Simulation summary

At the HSE06@PBE level, Pb2ZrGeN4 in Cm (-2% biaxial strain in the (100) plane) shows a computed smallest direct gap of 2.892 eV.
According to PBE+D3(BJ), ZrPbN2 in No. 156 (1.5 GPa) has a computed smallest direct gap of 0.867 eV.
According to MACE-MPA-0+D3(BJ) (machine-learned potential), GeSiS4 in No. 82 (+3.6% uniaxial strain parallel to [110]) has an energy relative to the unstrained cell of 2.475 meV/atom and a uniaxial stress, positive in tension of 0.939 GPa.
Measurements on SiO2 (amorphous) find an electron mass of 0.5 m_e (film, tunnelling effective mass, thermally grown thin oxide, Fowler-Nordheim tunnelling). At the DFT-LDA level, SiO2 in No. 70 shows an electron effective mass of 0.52 electron masses.
At the r²SCAN level, AlGa2As2Sb in No. 156 (+1% uniaxial strain parallel to [11-20]) shows a volume of 24.9 Å³ per atom.
According to GGA-PBE, SnInAg5Sb in No. 25 ((001) plane strained biaxially by -3%) has a density of states within about 0.2 eV of the Fermi level of 0.311 states/eV per atom.
At the GGA-PBE level, Cd2AgCCl in No. 123 (+0.75% [100]/[001] shear strain) shows an energy relative to the unstrained cell of 0.057 meV/atom and a shear stress of 0.128 GPa.
In the lab, GaAs (F-43m) shows a band gap of 1.42 eV (zincblende, 300 K, spectroscopic ellipsometry). At the PBEsol0 level, zinc-blende GaAs in No. 216 shows a computed band gap of 1.35 eV.
According to GLLB-SC, 2H-WSe2 has an electron effective mass of 0.46 electron masses.
Measurements on GaN (F-43m) find a Knoop hardness of 1830 kgf/mm² (zincblende). Measurements on GaN (P63mc) find a Poisson's ratio of 0.183 (298 K), a transverse speed of sound of 4.44 km/s (from the single-crystal elastic constants) and a Debye temperature of 600 K (298 K). Measurements on GaN (wurtzite, P63mc) find a longitudinal speed of sound of 8 km/s. At the PBEsol+D3 level, zinc-blende GaN in F-43m shows a Poisson's ratio (Hill average) of 0.265, a Vickers hardness (empirical estimate) of 15.14 GPa, a longitudinal speed of sound in a polycrystal of 7.166 km/s, a transverse speed of sound in a polycrystal of 4.050 km/s and an elastic Debye temperature of 596.3 K.
At the GW (G₀W₀@PBE) level, C3Si in P-4m2 (+2% biaxial strain in the (001) plane, other dimensions held) shows a computed band gap of 2.39 eV.
Experiment gives ScSe (Fm-3m) a = 5.398 Å (NaCl type, 298 K). At the GGA-PBE level, NaCl-type ScSe shows a lattice constant a of 5.482 Å, a density of 4.997 g/cm³ and a mean distance to the nearest neighbour of 2.741 Å.
At the LDA (VWN) level, Bi2Pd in I4/mmm shows a density of states within about 0.2 eV of the Fermi level of 0.398 states/eV per atom and a mean Fermi velocity of 8.920 10⁵ m/s.
At the rev-vdW-DF2 level, B2NP in No. 160 (+0.8% uniaxial strain parallel to [0001]) shows an energy relative to the unstrained cell of 1.009 meV/atom and a uniaxial stress, positive in tension of 4.525 GPa.
According to r²SCAN, Ir2Sr3O7 in No. 68 (+1% uniaxial strain parallel to [100]) has a longest distance from O to its first shell of neighbours of 2.031 Å and a mean transverse strain of -0.341 %.
According to GGA-PBE, Ba2Mn2Sb3Bi in No. 71 ((001) plane strained biaxially by -3%) has a magnetic moment of 0.00 μB per atom.
According to SCAN, ZrTi2CrN4 in No. 10 has a density of states within about 0.2 eV of the Fermi level of 0.452 states/eV per atom, a spin polarisation near the Fermi level of 3.56 % and a largest spin moment on one atom of 0.544 μB.
According to PET-OMAD-S (machine-learned potential), PbCdS2O6 in Pm (+1.5% biaxial strain in the (001) plane) has a volume of 13.7 Å³ per atom.
According to RPBE, MnTe in No. 225 (under biaxial strain of +1.5% in the (111) plane, other dimensions fixed) (remark: not the ground state) has a magnetic moment of 2.42 μB per atom.
At the r²SCAN level, ThTe2 in No. 62 shows a computed smallest direct gap of 0.413 eV.
According to HSE, VLaO3 in No. 221 (remark: doubtful) has a magnetic moment of 0.40 μB per atom.
At the PET-MAD-S 1.6 (machine-learned potential) level, Nb2TiHfN4 in No. 10 shows a bulk modulus of 247 GPa.
In experiments on PdTe2 (C6, P-3m1) at ambient pressure, the band gap is 0 eV (a metal, no gap). According to GGA-PBE, PdTe2 in No. 164 (4 GPa) has a computed band gap of 0.00 eV.
At the DFT-LDA level, Ti2Si3C5 in No. 156 (+2.4% uniaxial strain parallel to [1-100]) shows an electron effective mass of 0.85 electron masses.
According to GGA-PBEsol, a freestanding sheet of H2CdO2 (strained +1% along both in-plane axes) has an electron affinity of 2.14 eV.
According to DFT-LDA, BiAgO2 in No. 99 (remark: doubtful: the gap is so narrow that the bands may be crossed or inverted) has a computed smallest direct gap of 0.411 eV.
At the TASK level, GeSi5 in No. 156 (+2% uniaxial strain parallel to [0001]) shows a computed smallest direct gap of 2.022 eV.
At the GGA-PBEsol level, CuAuRb6O2 in No. 187 shows a density of 4.010 g/cm³, a mean distance to the nearest neighbour of 2.870 Å, a lattice constant a of 7.487 Å, a lattice constant c of 6.869 Å and a mean distance from the Rb site to its 2 nearest neighbours of 2.651 Å.
According to GLLB-SC, AlRbSiO4 in No. 173 has a computed band gap of 8.49 eV.
According to r²SCAN, NiRu in No. 166 ((0001) plane strained biaxially by +2%) has a computed band gap of 0.00 eV.
At the GGA-PBE level, PtAgIn4 in P4/mmm shows a formation energy of -0.10 eV per atom.
At the SevenNet-0 (machine-learned potential) level, NbNCl in No. 31 shows a volume of 22.8 Å³ per atom.